r²SCAN predicts that KSbSe2 (space group R-3m) has an ε_s of 121. r2SCAN+rVV10 gives Hg1 Rb1 S3 Y1 (space group P2_1/m) a mean atomic volume of 28 Å³/atom. r2SCAN+D4 predicts that Al1 Mo1 O4 (space group C2/m) has a mean atomic volume of 10 Å³/atom. r²SCAN gives Be1 Cu1 Pd1 Pt1 (space group P4/nmm) a formation energy per atom of -0.5 eV/atom. r2SCAN with spin-orbit coupling predicts that ordered PbI1.5Br0.5 (space group P2_1/m) has a VBM spin splitting (r2SCAN) of 0.000 meV, a Rashba spin-orbit coupling strength at the top of the valence band in r2SCAN of 0.00 eV Å, a r2SCAN spin splitting at the conduction band minimum of 0.000 meV, an α_R (CBM, r2SCAN) of 0.00 eV Å and a valley splitting at the valence band maximum (r2SCAN) of 0.000 meV. r²SCAN predicts that Cd1 Mg1 O6 Ti2 (space group R3) has a m_e* of 3.62 mₑ. r²SCAN predicts that LiTc3Pd2 (space group R3m) (no spin) has a D_calc of 10.01 g/cm^3, an E_coh per atom of 4.85 eV/atom and a DOS at E_F of 0.847 per eV per atom. r2SCAN+D4 predicts that Mo1 O6 Te1 Zn1 (space group P2_12_12) has a formation energy per atom of -1.7 eV/atom. r²SCAN predicts that MgAl2Cl6 (space group R-3) has a formation energy per atom of -1.7 eV/atom. r²SCAN predicts that LiNiAl2 (space group R-3m) has a computed E_g of 0.0 eV. a learned potential, quasi-harmonic to first order, on a structure that the potential relaxed and DFT didn't predicts that Mo2 P3 (space group P6_3/mmc) has an axial thermal expansivity (1/c)(dc/dT) at 300 K from an ML potential of 3.4 ×10⁻⁶ K⁻¹. r²SCAN predicts that F2 K1 Tl1 (space group R-3m) has a D_calc of 5.80 g/cm^3, an energy relative to the most stable decomposition products of 28 meV per atom and an E_coh per atom of 3.55 eV/atom. Boltzmann equation in r2SCAN predicts that Ra2TiO4 (space group C2/m) (temperature: 300) has a lattice thermal conductivity (κ_xx + κ_yy + κ_zz)/3 at 300 K (r2SCAN, BTE) of 1.31 W m⁻¹ K⁻¹. r2SCAN+rVV10 predicts that Cu1 Na1 Se1 (space group P6_3/mmc) has a mean atomic volume of 19 Å³/atom. When Cu1 Na1 Se1 (P4/nmm) is measured, the volume is 19.11 Å³/atom (diffraction). r2SCAN+rVV10 gives F5 Na1 Sn2 (space group I4/mmm) a computed E_g of 3.7 eV. r2SCAN+rVV10 predicts that O4 Se1 Te1 (space group Cc) has a D_calc of 4.77 g/cm^3, an energy relative to the most stable decomposition products of 61 meV per atom and an E_coh per atom of 3.66 eV/atom. Experimentally, it has a density of 4.927 g/cm³ (X-ray diffraction). GGA-PBEsol predicts that NaCl-type scandium monoselenide has a ρ(300 K) for 8 nm × 8 nm wire of 49.7 μΩ·cm. r²SCAN gives Dy1 Tl1 (space group Pm-3m) a formation energy per atom of -0.5 eV/atom. r2SCAN+rVV10, for the best-conducting or the mean polarisation gives AcTe3 (space group Cmcm) a ħω_p of the lowest plasmon (most conductive polarisation or polarisation average) of 14.72 eV. r2SCAN+rVV10 gives I1 Pt1 Te1 (space group P4_2/mmc) a D_calc of 8.46 g/cm^3, an energy relative to the most stable decomposition products of -38 meV per atom, an E_coh per atom of 3.71 eV/atom and a DOS at E_F of 0.28 per eV per atom. r²SCAN gives germylrubidium (space group P2_1/m) a magnetization M of 0.0 Bohr magnetons per atom. r²SCAN gives Co2 Ge2 Nb1 Si2 Y1 (space group Immm) a mean atomic volume of 15 Å³/atom. a calculation of effective masses (r2SCAN on HSE06's structure, without spin-orbit coupling) gives CuTlSi2P4 (space group I-4) an average hole effective mass of 0.59 mₑ, a conduction-band density of states effective mass of 0.41 mₑ, a smallest principal value of the conduction-band effective mass tensor of 0.29 mₑ, a largest principal value of the conduction-band effective mass tensor of 0.92 mₑ, a splitting between the lowest and next conduction bands at the conduction band minimum of 0.80 eV and a valence-band DOS effective mass of 0.73 mₑ. Boltzmann equation in PET-MAD, on a structure that the potential relaxed and DFT didn't gives Ge1 S3 Sr1 (space group P2_1/c) (temperature: 300) a ratio of coherences' conductivity κ_C to total lattice thermal conductivity at 300 K (Boltzmann equation, machine-learned force field) of 36 %, a MLIP-BTE ratio of four-phonon to total scattering for heat-conducting modes at T = 300 K of 12 % and a phonon mean free path at which the normalized cumulative κ_L reaches 0.5 (BTE with an MLFF, T = 300 K) of 6.0 nm.